Calculated properties

Q: What does LDA give for Ru2Co2Ni intermetallic (P2/m) (-3% biaxial strain parallel to (001))?
A: The DOS near E_F (about ±0.2 eV) is 1.284 states/eV per atom, the degree of spin polarisation around E_F is -24.49 % and the largest local magnetic moment (spin contribution) is 1.660 Bohr magnetons.

Q: What does HISS give for Zr2Ge (I4/mcm) (remark: without LO-TO splitting)?
A: The highest Γ-point phonon frequency is 263 cm⁻¹.

Task: estimate the OFR2 result for RbGaH (rubidium gallium hydride) (R-3m).
Answer: formation energy per atom -0.20 eV per atom

Q: What does r2SCAN+rVV10 give for CaO2 (C2/c)?
A: The mean atomic volume is 12.5 Å^3/atom.

Task: estimate the DD-r2SCANH result for tetragonal potassium metaniobate.
Answer: calculated bandgap energy 3.53 eV

Q: What does PBEsol give for LiMg2NS (P4/mmm)?
A: The average electron effective mass is 0.20 mₑ.

Task: estimate the HSE06 result for VPd (Pmma) (+0.75% uniaxial strain along [100]).
Answer: DOS near E_F (about ±0.2 eV) 0.918 states/eV per atom, mean magnitude of the group velocity on the Fermi surface 3.697 10⁵ m/s, energy relative to the unstrained structure 0.710 meV/atom and stress along the uniaxial loading direction (positive for tension) 1.440 GPa

Q: What does CHGNet 0.3.0 (machine-learned potential) give for CdHg5Te6 (P3m1) (remark: without LO-TO splitting)?
A: The highest Γ-point phonon frequency is 116 cm⁻¹.

Task: estimate the PBEsol result for Cu6ZnGe (copper zinc germanide) (P-6m2).
Answer: lowest zone-center optical phonon frequency (negative if imaginary) 104.7 cm⁻¹, phonon contribution to the basal-plane electrical resistivity at 300 K 7.911 uOhm cm, c-axis electron-phonon resistivity at 300 K 5.158 uOhm cm, electron-phonon coupling parameter 0.279 and electronic mean free path at T = 300 K 14.22 nm

Q: What does PBEsol give for IrPtSi2 (Pmc21)?
A: The lowest zone-center optical phonon frequency (negative if imaginary) is 63.01 cm⁻¹, the electron-phonon coupling parameter is 0.293 and the electronic mean free path at T = 300 K is 10.45 nm.

Task: estimate the PBEsol result for RbKBr2F2 (Cmcm).
Answer: formation energy per atom -1.89 eV per atom

Q: What does LDA give for NbV2Zn3 intermetallic (C2/m)?
A: The mean atomic volume is 13.3 Å^3/atom.

Task: estimate the MACE-MPA-0 (machine-learned potential) result for BeMgGe2Sb4 (I-4).
Answer: lowest zone-center optical phonon frequency (negative if imaginary) 50.72 cm⁻¹

Task: estimate the PBE0 result for Na3Bi2SbTe6 (C2/m).
Answer: calculated bandgap energy 1.91 eV

Q: What does mTASK give for Gd2Si2O7 (C2/m) (-0.75% biaxial strain in the (100) plane)?
A: The net magnetization is 1.27 μ_B/atom.

Task: estimate the r²SCAN result for Cs2K2Cd4AsP3 (Cm) (at 0.5 GPa).
Answer: lowest zone-center optical phonon frequency (negative if imaginary) 44.16 cm⁻¹

Task: estimate the PET-OMat-S+D3(BJ) (machine-learned potential) result for YVS4 (yttrium vanadium sulfide) (P-1).
Answer: Voigt–Reuss–Hill shear modulus 11.84 GPa, E_VRH 30.05 GPa and Poisson's ratio ν_H in the Hill approximation 0.269

Q: What does PBEsol give for SbScF6 (R-3)?
A: The lowest zone-center optical phonon frequency (negative if imaginary) is 38.01 cm⁻¹, the relative permittivity ε_r (electronic contribution, averaged over directions) is 2.617, the directionally averaged long-wavelength refractive index is 1.618 and the refractive index difference n_e − n_o is 0.004.

Q: What does PBEsol give for Mn3CuN (manganese copper nitride) (P-4m2)?
A: The density is 7.654 g/cm3, the ⟨d_NN⟩ is 2.011 Å, the unit-cell parameter a is 3.774 Å, the c lattice constant is 3.693 Å and the average of the 12 shortest interatomic distances from the Cu site is 2.650 Å.

Measurements on Cu4O3 (I41/amd) find an ordered moment of 0.46 μB (single crystal, for Cu, single-crystal neutron diffraction).
Q: What does r2SCAN+D3(BJ)-ATM give for Cu4O3 (I41/amd)?
A: The DOS near E_F (about ±0.4 eV) is 0.166 states/eV per atom, the degree of spin polarisation around E_F is -7.71 % and the largest local magnetic moment (spin contribution) is 0.628 Bohr magnetons.

Q: What does SevenNet-0+D3(BJ) (machine-learned potential) give for Al2Ga2PAs2Sb (P1)?
A: The bulk elastic modulus is 69 GPa.

Task: estimate the r2SCAN+rVV10 result for TlWOBr4 (C2/m) (+1.6% biaxial strain in (100), no Poisson relaxation).
Answer: lowest zone-center optical phonon frequency (negative if imaginary) -118.9 cm⁻¹

Q: What does PBEsol+SOC give for La2ZnGa (P4/mmm)?
A: The DOS near E_F (about ±0.2 eV) is 1.066 states/eV per atom and the mean magnitude of the group velocity on the Fermi surface is 2.788 10⁵ m/s.

Q: What does PBEsol give for Cs2BeO2 (cesium beryllium oxide) (I4/mmm)?
A: The formation energy per atom is -1.74 eV per atom.

Q: What does PBEsol+DMFT give for BaRh2As (barium rhodium arsenide) (R-3m)?
A: The largest long-lived d-shell local moment in the paramagnetic state is 0.037 Bohr magnetons, the largest equal-time local magnetic moment of any d shell is 1.108 Bohr magnetons and the m*/m_band is 1.093.

Q: What does mBEEF give for VPd2 intermetallic (Immm)?
A: The calculated bandgap energy is 0.00 eV.

Q: What does PBEsol give for YScO3 (yttrium orthoscandate) (P63/mmc)?
A: The total-energy difference E − E_Pnma is 20.36 meV/atom.

Q: What does PBEsol give for Pb3HgSTe3 (R3m) (remark: without LO-TO splitting)?
A: The highest Γ-point phonon frequency is 185 cm⁻¹.

Q: What does HSE06 give for BAl3Sb4 (R3m) (at 0.5 GPa)?
A: The mean atomic volume is 26.3 Å^3/atom.

Task: estimate the r²SCAN result for AuAg2Zn intermetallic (I4/mmm).
Answer: intrinsic resistivity at 300 K 5.6 uOhm cm

Q: What does EAM (force field) give for Ta5Pt2 intermetallic (I4/mmm) (remark: doubtful: it relaxed to a cell whose proportions differ from the given one's by over 8%; without LO-TO splitting)?
A: The highest Γ-point phonon frequency is 143 cm⁻¹.

Q: What does SevenNet-0+D3(BJ) (machine-learned potential) give for β-gallium monosulfide (uniaxially strained by +3% along [11-20], zero transverse strain)?
A: The energy relative to the unstrained structure is 4.984 meV/atom and the stress along the uniaxial loading direction (positive for tension) is 2.422 GPa.